intermetallic MnFePd3Pt3 (P2/m, no. 10)
functional: MACE-MPA-0 (machine-learned potential)
Voigt–Reuss–Hill shear modulus: 79.38 GPa
Young's modulus (Voigt–Reuss–Hill average): 209.6 GPa
Hill-averaged Poisson ratio: 0.320
isotropic aggregate VP: 4.632 km/s
isotropic aggregate VS: 2.383 km/s
elastic-constant Debye temperature TD: 321.6 K

iron oxide (FeO) (I-4m2, no. 119)
functional: MS2
magnetic moment per atom: 0.00 μ_B/atom

intermetallic Cu2Bi (P63/mmc, no. 194), under 6 GPa
functional: DFT (PBE)
lattice constant a: 4.681 Å
cell length c: 5.442 Å
mass density: 10.81 g cm⁻³
mean nearest-neighbor separation: 2.709 Å
average Bi-site bond length (11 nearest neighbors): 2.882 Å

gallium indium oxide (Ga3InO6) (Cm, no. 8)
functional: GFN1-xTB (tight binding)
V/N: 11.6 Å³ per atom

strontium hafnium oxide (Sr4HfO6) (R-3c, no. 167)
functional: DFT (PBE)
heat of formation: -2.96 eV per atom

titanium iron nitride (TiFe3N) (Pm-3m, no. 221)
functional: optB88-vdW
density of states within about 0.2 eV of the Fermi energy: 0.742 states/eV per atom
spin polarisation of the electronic states near the Fermi level: 35.77 %
highest spin moment of any atom: 0.661 μB

cubic NaNbO3
functional: DFT (PBE)
V/N: 12.6 Å³ per atom
measured: volume = 12.24 Å³/atom (diffraction)

1T-TiSe2, +1% (0001) biaxial strain
functional: DFT-LDA
density of states within about 0.2 eV of the Fermi energy: 0.322 states/eV per atom
mean magnitude of the group velocity on the Fermi surface: 4.044 10⁵ m/s